Within DFT-LDA, RuTiO$_4$ in Cmmm is found to have a net magnetic moment of 0.14 μB/atom.

NiPdPtFe in Pmmm (-3% (010) biaxial strain) was studied in GGA-PBE, where its net magnetic moment equals 1.15 μB/atom.

Within PBE+D3(BJ), V$_2$ZrSSe$_5$ in P3m1 (using the ZrSn$_2$SSe$_5$ cell parameters) is found to have a net magnetic moment of 0.26 μB/atom.

Within revPBE, Ti$_2$WHfO$_8$ in C222 (+3% (001) biaxial strain) is found to have a net magnetic moment of 0.15 μB/atom.

NbMo$_2$TiO$_8$ in C2/m was studied in BLYP (remark: not the ground state), where its net magnetic moment equals 0.17 μB/atom.

NiCo$_3$Ge$_2$ in Pm (shear strain of +3% between the [100] and [010] directions) was studied in GGA-PBEsol, where its net magnetic moment equals 0.26 μB/atom.

barium iron niobate in P4/mmm was studied in GGA-PBE (remark: not the ground state), where its net magnetic moment equals 0.39 μB/atom.

Within vdW-DF-cx, MoReSe4 in P-6m2 is found to have a net magnetic moment of 0.00 μB/atom.

Within r²SCAN, NbCoCu in Imma is found to have a net magnetic moment of 0.56 μB/atom.

MnZnC2O6 in R-3 was studied in MS2, where its net magnetic moment equals 0.50 μB/atom.

GaCu$_6$Ni$_3$Pd$_4$ in R3 was studied in GGA-PBE, where its net magnetic moment equals 0.00 μB/atom.

MnCdO$_2$ in R3m (using the CdZnO$_2$ cell parameters) was studied in GGA-PBE, where its net magnetic moment equals 1.22 μB/atom.

perovskite potassium nickel trifluoride (uniaxial strain ε = +1.2% along [110]) was studied in mBJ, where its net magnetic moment equals 0.00 μB/atom.

TiPS3 in R-3 (on the lattice of TiPSe3) was studied in r²SCAN, where its net magnetic moment equals 0.20 μB/atom.

NiCoFe in P2/m (uniaxial ε_[001] = +1.6%, ε$_⊥$ = 0) was studied in GGA-PBEsol, where its net magnetic moment equals 1.67 μB/atom. As measured, unstrained Fe0.3333Co0.3333Ni0.3333 (alloy, Fm-3m) has a saturation moment per atom of 1.7 μB (5 K, SQUID magnetometry).

Within r²SCAN, Ba2MnAlO5 in Imma is found to have a net magnetic moment of 0.44 μB/atom.